Simulation summary

ordered GaTe0.5S0.5 [P-3m1], +1.6% uniaxial strain parallel to [1-100] by r2SCAN+D3(BJ) → V/N 26.0 A^3/atom
titanium niobium carbide Ti3Nb2C4 [C2/m], (010) biaxial strain, ε = -3.6% by DFT (PBEsol) → V/N 10.8 A^3/atom
Au2CdSiSe3Te [Cm] by PBEsol+U → V/N 25.6 A^3/atom
PdAu [Imma] by r2SCAN meta-GGA → V/N 16.2 A^3/atom
Zr-Mn-Zn-Hg compound ZrMnZn3Hg [R3m] by PET-OMat-S (machine-learned potential) → V/N 17.1 A^3/atom
FeAs [P63/mmc] by DFT (PBEsol) (remark: not the ground state) → V/N 13.5 A^3/atom [lab value: FeAs (Pnma): volume = 13.82 Å³/atom (diffraction)]
Cu4Zn2SnGeSe8 [C2], at 1.5 GPa by vdW-DF2 → V/N 24.9 A^3/atom
Zn2LaSbAs [P4/nmm] by DFT (PBEsol) → V/N 21.9 A^3/atom
zirconium platinum nickel silicide Zr3Pt2NiSi3 [Imm2] by PET-OMat-S (machine-learned potential) → V/N 18.2 A^3/atom
Sn2GeSeTe2 [P3m1], (0001) biaxial strain, ε = -1% by DFT (PBEsol) → V/N 27.6 A^3/atom
niobium platinum selenide NbPt2Se6 [C2/m] by r2SCAN+D3(BJ) → V/N 22.7 A^3/atom
C10H8Cl2CuI2N2 [P-1] by r2SCAN+D3(BJ) → V/N 13.4 A^3/atom [lab value: volume = 13.66 Å³/atom (120 K, diffraction)]
In2S3 [R-3c] by PET-OMAD-S (machine-learned potential) → V/N 22.0 A^3/atom [lab value: volume = 21.83 Å³/atom (diffraction)]
Co-Ni-Al compound CoNi3Al2 [Pmmm], ferromagnetic alignment by r2SCAN meta-GGA (remark: doubtful) → V/N 11.5 A^3/atom
Mg4Cd2Se3S3 [P1] by PET-OMAD-S (machine-learned potential) → V/N 24.9 A^3/atom
CoPtPd2Si5 [P3m1] by PET-OMat-S (machine-learned potential) → V/N 15.5 A^3/atom
Mo-Ru-Co-Ni compound Mo4Ru6CoNi [Cm] by DFT (PBEsol) → V/N 13.5 A^3/atom
SnAl4SiSe2 [I-4] by HSE06 hybrid DFT → V/N 25.1 A^3/atom
ruthenium palladium nickel silicide RuPd2NiSi4 [Pm], +1% uniaxial strain parallel to [010] by PET-MAD-S 1.6 (machine-learned potential) → V/N 13.7 A^3/atom
lanthanum indium mercury sulfide LaInHgS3 [Cmcm] by PET-OMat-S (machine-learned potential) → V/N 30.2 A^3/atom
La-Fe-Ga compound LaFeGa5 [P4/mmm] by PET-OMat-S (machine-learned potential) (remark: not the ground state) → V/N 19.1 A^3/atom
calcium nickel silicide CaNiSi2 [Cmmm] by HISS → V/N 16.5 A^3/atom
Fe2PdNi9 [P4/mmm] by DFT (PBEsol) → V/N 10.9 A^3/atom
Fe-Ru-Pd compound Fe5RuPd4 [Cmmm] by DFT (PBEsol) → V/N 12.9 A^3/atom